Calculated properties

[HISS] monoclinic Ag4Au5Cu (P2/m, no. 10): cell volume per atom = 17.0 Å³ per atom
[MACE-MPA-0 (machine-learned potential)] cubic ErPdBi (F-43m, no. 216): cell volume per atom = 24.8 Å³ per atom
[PBEsol] orthorhombic MgZn2S2Se (Imm2, no. 44): cell volume per atom = 21.3 Å³ per atom
[EAM (force field)] monoclinic FeCo3Pt4Ni6 (Pm, no. 6): cell volume per atom = 12.0 Å³ per atom
[PBEsol] monoclinic WMo3P6Sb2 (Cm, no. 8): cell volume per atom = 16.0 Å³ per atom
[PBEsol] tetragonal PuOCl (P4/nmm, no. 129): cell volume per atom = 17.2 Å³ per atom [measured: volume = 18.22 Å³/atom (diffraction)]
[SevenNet-0 (machine-learned potential)] monoclinic AgNi3In (C2/m, no. 12): cell volume per atom = 14.3 Å³ per atom
[r2SCAN+D3(BJ)] monoclinic Ta2NbMo2S10 (Cm, no. 8): cell volume per atom = 18.7 Å³ per atom
[r2SCAN] triclinic RhCo3Ag2 (P1, no. 1): cell volume per atom = 13.7 Å³ per atom
[PET-OMAD-S (machine-learned potential)] SrZn2 (P6/mmm): cell volume per atom = 24.3 Å³ per atom [measured: SrZn2 (Imma): volume = 24.28 Å³/atom (diffraction)]
[Stillinger-Weber (force field)] orthorhombic CdHg3S2TeSe (Amm2, no. 38): cell volume per atom = 27.8 Å³ per atom
[MACE-MPA-0+D3(BJ) (machine-learned potential)] triclinic Lu5ScIrO12 (P1, no. 1): cell volume per atom = 12.4 Å³ per atom
[r2SCAN+D3(BJ)] Rh2AgSn4 (R-3m): cell volume per atom = 20.8 Å³ per atom
[r2SCAN] rhombohedral FePt3Ni3 (R3m, no. 160): cell volume per atom = 13.2 Å³ per atom
[rSCAN] ScGa2AlN4 (Pm): cell volume per atom = 11.9 Å³ per atom
[r2SCAN] orthorhombic NaLi2BiO4 (Fmmm, no. 69): cell volume per atom = 10.7 Å³ per atom